Computed values

formula	symmetry	method	remark	result	lab value
intermetallic Li2AgGa2(01-12) slab	R-3m	r²SCAN	-	work function 3.5 eV	-
SnWO4	Pna21	r²SCAN	-	electronic permittivity by r2SCAN 6.38	-
chalcopyrite CuAlS2	I-42d	HSE	-	net moment 0.0 μB/atom	-
beta-MgMoO4	C2/m	HSE	-	computed least direct gap 5.23 eV; computed band gap with spin-orbit coupling 5.20 eV	band gap = 4.97 eV (single crystal, optical absorption edge), optical gap = 4.97 eV (the energy at which the edge's Urbach tails converge, from 100 to 500 K, by optical absorption, on a single crystal)
yttrium germanide Y2Ge	P-62m	GGA-PBEsol	the magnetic order is undecided	net moment 0.0 μB/atom	-
ZnCu2Sr2O2S2(105) slab	I4/mmm	r2SCAN+rVV10	-	surface energy 0.9 J/m2	-
zavaritskite (BiOF)	-	r²SCAN	-	volume 14 Å³/atom	volume = 14.66 Å³/atom (diffraction)
ordered In0.75Ga0.25Sb	P-43m	HSEsol	-	volume 32 Å³/atom	-
intermetallic FeCuAl	P4/nmm	r2SCAN, Reuss's bound at 300 K	-	Reuss bulk modulus at 300 K by r2SCAN 133.6 GPa	-
intermetallic Sr3YIr8	P-4m2	r²SCAN	-	volume 19 Å³/atom	-
ferroelectric LiTaO3	R3c	HSE	-	static permittivity 38	static permittivity = 43 (trigonal, single crystal)
intermetallic Mn2Ga3	P4/m	r²SCAN	-	largest atomic moment 3.42 μB; magnetisation 0.00 T; size of the spin polarisation at Fermi level 0.00 %; lead of parallel spins over the best other order -84 meV per magnetic atom	-
barium palladium antimonide Ba3Pd4Sb4	C2/m	r²SCAN	-	energy of formation -1.0 eV/atom	-
lithium barium magnesium germanide Li2BaMg2Ge2	R-3m	GGA-PBEsol	-	resistivity at 300 K of a square wire 8 nm wide 169.4 μΩ cm	-
intermetallic Fe13Pt3(010) slab	Amm2	r²SCAN	-	surface energy 2.3 J/m2	-
Cs3TlS2O8	P-3m1	r²SCAN	without LO-TO splitting	top optical phonon 1182 cm-1	-